According to MACE-MPA-0 (a learned potential that was trained on PBE), at its own relaxed structure and not DFT's, B2 ruthenium aluminide (Pm3̄m) has a formation energy of -0.67 eV/atom. When it is measured, the formation enthalpy is -120 kJ/mol, or -0.64 eV/atom.
At the LDA level, rhombohedral praseodymium aluminate shows an elastic constant C33 of 432 GPa, an elastic constant C44 of 134 GPa and an elastic constant C66 of 105 GPa.
According to PBE+D3, half-Heusler CdLiP has a formation energy of -0.49 eV/atom.
According to AM05, perovskite calcium stannate has an elastic constant C33 of 245 GPa, an elastic constant C44 of 71.9 GPa and an elastic constant C66 of 90.5 GPa.
At the HSE06+D3 level, cesium tetrachlorocuprate (Pnma) shows a θD of 118 K.
At the r2SCAN level, Cd₄As₂Br₃ (Pa3̄) shows a formation energy of -0.64 eV/atom.
According to vdW-DF-cx, γ'-molybdenum monocarbide has an elastic constant C33 of 494 GPa, an elastic constant C44 of 182 GPa and an elastic constant C66 of 180 GPa.
According to QSGW with the vertex, RbAuI3 (C2/m) (on the r2SCAN+rVV10 structure) has a calculated direct gap Eg^dir of 1.26 eV.
According to evGW0, BeTe (F-43m) (on the r2SCAN structure) has a calculated energy gap of 3.34 eV. In the lab, it shows a band gap of 2.8 eV (zinc blende, 300 K, indirect, optical reflection).
At the PBE0 level, Cr₂K₃P₃S₁₂ (P2₁/c) (on the r2SCAN+rVV10 structure) shows a calculated direct gap Eg^dir of 3.85 eV.
According to PBE+D3, CeSi (Pnma) has a formation energy of -0.65 eV/atom.
At the vdW-DF-cx level, zincblende indium arsenide (F4̄3m) shows a bulk modulus of 54 GPa. Measurements on it find a bulk modulus of 58 GPa.
At the G0W0 and the Bethe-Salpeter equation, for the lowest exciton, which may be dark or indirect level, A-type Pr2O3 (P-3m1) (on the r2SCAN structure) (remark: estimated for the indirect exciton, with the direct one at 5.55 eV; 4f levels left out) shows a calculated optical gap of 5.17 eV. When it is measured, the band gap is 3.8 eV (hexagonal).
At the MS2 level, D024 Pd₃Zr (P6₃/mmc) shows a lattice parameter a of 5.620 Å and a c-axis length of 9.225 Å. As measured, it has a = 5.623, c = 9.254 Å (TiNi3 type).
At the BLYP level, B2 IrZr shows a magnetization M of 0.00 μB per atom.
At the HSE06+D3 level, NaNO2 (Imm2) (remark: the highest polar mode's) shows a TO phonon frequency at Γ of 1436 cm^-1.
According to G0W0@r2SCAN, α-bismuth oxide (P2₁/c) (on the r2SCAN structure) has a calculated energy gap of 3.58 eV. In the lab, it shows a band gap of 2.8 eV (approximate).
At the rVV10 level, Heusler AlVMn₂ (Fm3̄m) shows a cell volume per atom of 12.3 Å3/atom.
At the rev-vdW-DF2 level, neodymium hexaboride (Pm3̄m) shows a cell volume per atom of 10.0 Å3/atom. In experiments on it, the volume is 10.05 Å³/atom (diffraction).
At the QSGW with the vertex level, chalcopyrite CdSnAs2 (I-42d) (on the HSE06 structure) shows a calculated energy gap of 0.26 eV. As measured, it has a band gap of 0.26 eV (chalcopyrite, 298 K).
At the PBE level, Sr₂Si₅N₈ (Pmn2₁) shows a formation energy of -1.16 eV/atom.
At the rev-vdW-DF2 level, spinel silver molybdate shows a cell volume per atom of 14.5 Å3/atom. Measurements on it find a volume of 14.45 Å³/atom (298 K, diffraction).
At the HSE06 level, ytterbium titanate (Fd3̄m) shows a cell volume per atom of 11.4 Å3/atom. In experiments on Yb2Ti2O7 (Fd-3m), the volume is 11.68 Å³/atom (diffraction).
According to BLYP, green phase CuTm₂BaO₅ has a lattice parameter a of 12.230 Å, a lattice parameter b of 5.705 Å and a c-axis length of 7.277 Å. As measured, it has a = 12.095, b = 5.6, c = 7.06 Å (diffraction, on the paper's own axes).
At the HSE06 level, Nb3Au (Pm-3n) shows a θD of 331 K. In experiments on it, the Debye temperature is 280 K (A15, calorimetric).
According to r2SCAN+D4, strontium hexaferrite (P6₃/mmc) has a formation energy of -1.82 eV/atom.
At the r2SCAN+D3 level, Al₂Mg₃Si₃O₁₂ garnet shows a cell volume per atom of 9.3 Å3/atom. In the lab, Al2Mg3Si3O12 (Ia-3d) shows a volume of 9.40 Å³/atom (diffraction).
At the PBEsol level, sursassite (Mn₂Al₃Si₃O₁₄H₃) shows a lattice parameter a of 8.646 Å, a lattice parameter b of 5.751 Å, a c-axis length of 9.639 Å and a lattice angle β of 109.29 degrees.
At the PBE+D3 level, Os₄LaSb₁₂ (Im3̄) shows a cell volume per atom of 23.8 Å3/atom.
According to r2SCAN, Ni2VGa (Fm-3m) has a lattice parameter a of 5.741 Å. As measured, Ni2VGa (Fm-3m) has a = 5.806 Å (diffraction).
According to PBE, BiAgP₂Se₆ (R3̄) has a cell volume per atom of 29.7 Å3/atom. When BiAgP2Se6 (R-3) is measured, the volume is 25.30 Å³/atom (293 K, diffraction).
At the MS2 level, cubic thallium iodide shows a lattice parameter a of 4.195 Å. As measured, TlI (Pm-3m) has a = 4.2 Å (CsCl type, 298 K).